{"compound": "Co2P", "space_group": "Pnma", "system": "-1.2% biaxial strain in the (100) plane", "method": "PET-OMat-S (machine-learned potential)", "volume [Å³ per atom]": 10.6, "lab value": "unstrained Co2P (Pnma): volume 10.92 Å³/atom (diffraction)"}